Calculated properties

compound, space group, system, method, result, observed
21R-silicon carbide, -, -, PBEsol, unit-cell parameter a 3.081 angstrom; cell length c 52.89 angstrom, "a = 3.08, c = 52.89 Å (21R)"
Ti2Nb2CN3, I4/mmm, -, PBEsol, unit-cell parameter a 4.330 angstrom; cell length c 8.616 angstrom, -
LaNdH6, R-3m, "Y substituting for Nd, 1 in 4", PBE, unit-cell parameter a 3.848 angstrom; cell length c 18.86 angstrom; mean dopant–neighbour distance over the 8 closest atoms 2.266 angstrom; atomic volume change ΔΩ/Ω_0 -1.328 %, -
Hf₂Nb₂CN₃, Pm, "O_N defect (site 1 of 3), biaxial strain: -0.75%, strain plane: (001) ({0001} in the hexagonal basis), O doping level: 16.7%", PBEsol, unit-cell parameter a 5.434 angstrom; lattice parameter b 3.126 angstrom; cell length c 5.511 angstrom; mean dopant–neighbour distance over the 6 closest atoms 2.317 angstrom; atomic volume change ΔΩ/Ω_0 0.286 %, -
tetragonal rutile stannic oxide, -, -, PBEsol, unit-cell parameter a 4.773 angstrom; cell length c 3.217 angstrom, "a = 4.74, c = 3.19 Å (rutile)"
In3GaP4, P-4m2, under +1.6% of biaxial strain in the (001) plane (on the ordered crystal's own axes), PBE, unit-cell parameter a 4.194 angstrom; cell length c 11.53 angstrom, -
Ca₂AuN, Cmcm, "Ti_Ca defect (15-fold site), 12.5% Ti doping", r²SCAN, unit-cell parameter a 3.421 angstrom; lattice parameter b 17.85 angstrom; cell length c 5.015 angstrom; mean dopant–neighbour distance over the 2 closest atoms 1.860 angstrom; atomic volume change ΔΩ/Ω_0 -3.082 %, -
AgHF₂ (silver hydrogen fluoride), R3̄m, "S_F defect, 1 out of 16", PBE, unit-cell parameter a 3.823 angstrom; cell length c 14.56 angstrom; average distance from the dopant atom to the nearest neighboring atom 1.746 angstrom; atomic volume change ΔΩ/Ω_0 2.456 %, -
Mo, Im-3m, "Re substituting for Mo, 3.12% Re", PBE, unit-cell parameter a 3.160 angstrom; mean dopant–neighbour distance over the 8 closest atoms 2.734 angstrom; atomic volume change ΔΩ/Ω_0 -0.222 %, -
Al2Cu, P-3m1, "Sn substituting for Al, 1 in 18", PBEsol, unit-cell parameter a 2.888 angstrom; cell length c 6.134 angstrom; mean dopant–neighbour distance over the 12 closest atoms 2.877 angstrom; atomic volume change ΔΩ/Ω_0 2.649 %, -
HfTiH₄, R3̄m, "vanadium-for-titanium substitution, 1 out of 4", PBE, unit-cell parameter a 3.276 angstrom; cell length c 15.38 angstrom; mean dopant–neighbour distance over the 8 closest atoms 1.903 angstrom; atomic volume change ΔΩ/Ω_0 -1.497 %, -
GaAl2N3, Cm, "S substituting for N (site 1 of 6), 1 in 18", PBE, unit-cell parameter a 11.77 angstrom; lattice parameter b 3.203 angstrom; cell length c 7.601 angstrom; mean dopant–neighbour distance over the 4 closest atoms 2.278 angstrom; atomic volume change ΔΩ/Ω_0 4.794 %, -
MnBi₂Te₄, R3̄m, -, PBE+D3(BJ), unit-cell parameter a 4.279 angstrom; cell length c 40.39 angstrom; volumetric mass density 7.647 g/cc; mean nearest-neighbour (NN) spacing 2.974 angstrom; average layer-to-layer distance 13.46 angstrom, "a = 4.324, c = 40.888 Å (295 K, X-ray powder diffraction)"
InGa₂AlO₆, R3, "Zn_Al defect, 1 out of 4", PBE, unit-cell parameter a 5.165 angstrom; cell length c 13.78 angstrom; mean dopant–neighbour distance over the 6 closest atoms 2.118 angstrom; atomic volume change ΔΩ/Ω_0 1.825 %, -
Si₇C₄Ge₃, R3m, -, PBE, unit-cell parameter a 3.304 angstrom; cell length c 62.92 angstrom, -
Ti₄CN₃, P4/mmm, -, PBEsol, unit-cell parameter a 2.987 angstrom; cell length c 8.459 angstrom, -